{"compound": "trigonal Br6 Cs1 Hg1 La1", "space_group": "P312, trigonal", "system": "under an applied pressure of 1 GPa", "method": "HSEsol", "volume [A^3/atom]": 38}
{"compound": "cubic Ba3 Cl3 P1", "space_group": "Pm-3m, cubic", "method": "PET-OMAD-S (machine-learned potential)", "volume [A^3/atom]": 36}
{"compound": "BiHBr2", "space_group": "P63/mmc", "method": "rVV10", "volume [A^3/atom]": 24}
{"compound": "trigonal Ga3 In1 S2 Te2", "space_group": "P3m1, trigonal", "system": "under an applied pressure of 6 GPa", "method": "PET-OMat-S+D3(BJ) (machine-learned potential)", "volume [A^3/atom]": 23}
{"compound": "rhombohedral C1 Ge1", "space_group": "R3m, rhombohedral", "method": "MS-PBEl", "volume [A^3/atom]": 12}
{"compound": "Fr2MnI2Cl4", "space_group": "I4/mmm", "system": "+1% biaxial strain in the (001) plane", "method": "HSEsol", "volume [A^3/atom]": 34}
{"compound": "monoclinic Li1 Rb1 S2 Zn1", "space_group": "C2/c, monoclinic", "system": "(100)-plane biaxial strain: +1.5%", "method": "OFR2", "volume [A^3/atom]": 22}
{"compound": "hexagonal O2 Si1", "space_group": "P6322, hexagonal", "system": "+1.6% strain applied along the [0001] axis", "method": "r²SCAN", "volume [A^3/atom]": 16, "experiment": "unstrained O2 Si1 (P3221): volume = 12.57 Å³/atom (diffraction)"}